At the r2SCAN level, RuCrBa$_{2}$O$_{6}$ (P$\bar{3}$m1) shows an average volume per atom of 13 A^3/atom.
At the r2SCAN level, Sr2MnZn2Sb2O2 (I4/mmm) shows an average volume per atom of 20 A^3/atom.
According to r2SCAN+U, NbNiBa$_{2}$O$_{6}$ (R$\bar{3}$m) has an average volume per atom of 14 A^3/atom.
At the PBE level, PdK$_{3}$As (Cmcm) shows an average volume per atom of 34 A^3/atom.
In the lab, KAsF6 (R-3) shows a volume of 14.17 Å³/atom (291 K, diffraction). According to r2SCAN, potassium hexafluoroarsenate (R$\bar{3}$) has an average volume per atom of 14 A^3/atom.
According to HSEsol, cesium silver bismuth bromide (Cmcm) has an average volume per atom of 35 A^3/atom.
At the r2SCAN+U level, V$_{2}$Ag$_{6}$F$_{9}$ (P$\bar{1}$) shows an average volume per atom of 14 A^3/atom.
Measurements on AgSbS2 (Cc) find a volume of 23.17 Å³/atom (diffraction). At the r2SCAN+rVV10 level, silver antimony sulfide (C2/c) shows an average volume per atom of 23 A^3/atom.
At the HSE06 level, PdK$_{2}$Se$_{2}$ (Immm) shows an average volume per atom of 27 A^3/atom.
At the r2SCANh level, LaCsF$_{4}$ (P4/mmm) shows an average volume per atom of 20 A^3/atom.
Experimentally, RuP4 (P-1) has a volume of 15.44 Å³/atom (diffraction). At the r2SCAN+rVV10 level, α-ruthenium tetraphosphide (P2$_{1}$/c) shows an average volume per atom of 15 A^3/atom.
According to r2SCAN+D4, AsHF6 (P-1) has an average volume per atom of 12 A^3/atom.
At the r2SCAN level, Ir$_{6}$Os$_{2}$HfSc (Amm2) (nonmagnetic calculation) shows an average volume per atom of 15 A^3/atom.
At the HSE06 level, Fe$_{5}$CoO$_{8}$ (C2/m) shows an average volume per atom of 11 A^3/atom.
At the r2SCAN level, Zn$_{2}$PdLi$_{3}$ (P4/mmm) (nonmagnetic calculation) shows an average volume per atom of 16 A^3/atom.
According to r2SCAN, GaMoW$_{4}$B$_{2}$ (I4/mcm) has an average volume per atom of 13 A^3/atom.
According to r2SCAN, VMo3Ni2B4 (Amm2) has an average volume per atom of 10 A^3/atom.
According to PBEsol, MnCoNiGe (F-43m) has an average volume per atom of 12 A^3/atom.
According to r2SCAN, GaGeO$_{4}$H (Pmc2$_{1}$) (nonmagnetic calculation) has an average volume per atom of 9 A^3/atom.
According to r2SCAN, Mn$_{2}$Se$_{3}$ (P$\bar{3}$m1) has an average volume per atom of 22 A^3/atom.
According to r2SCAN+rVV10, Pb$_{2}$K$_{2}$S$_{3}$ (C2/c) has an average volume per atom of 31 A^3/atom.
At the r2SCAN+U level, CrMgKF$_{6}$ (R$\bar{3}$m) shows an average volume per atom of 13 A^3/atom.
According to r2SCAN, ordered TlW$_{1.5}$Mo$_{1.5}$Te$_{3}$ (P$\bar{6}$) has an average volume per atom of 27 A^3/atom.
As measured, TiCaF5 (C2/c) has a volume of 14.94 Å³/atom (293 K, diffraction). According to r2SCAN, TiCaF$_{5}$ (C2/c) has an average volume per atom of 15 A^3/atom.
At the r2SCAN level, BaSi$_{5}$PN$_{9}$ (Pmn2$_{1}$) shows an average volume per atom of 12 A^3/atom.
According to r2SCAN, Re$_{2}$HfBa$_{3}$O$_{9}$ (P4/mmm) has an average volume per atom of 14 A^3/atom.
At the r2SCAN+rVV10 level, GeTeSe (Cc) shows an average volume per atom of 31 A^3/atom.
When TiO2 (P42/mnm) is measured, the volume is 10.40 Å³/atom (diffraction). At the r2SCAN level, cotunnite titanium dioxide shows an average volume per atom of 9 A^3/atom.
At the r2SCAN+rVV10 level, HoCsS$_{2}$ (I4/mcm) shows an average volume per atom of 32 A^3/atom.
At the HSE06+D3 level, NbNCl (Pmmn) shows an average volume per atom of 17 A^3/atom.
As measured, GeO2 (P42/mnm) has a volume of 9.21 Å³/atom (diffraction). According to HSE06, α-PbO2-type germanium dioxide has an average volume per atom of 9 A^3/atom.
At the r2SCAN level, europium palladium antimonide (EuPd₂Sb₂) (No. 129) shows an average volume per atom of 23 A^3/atom.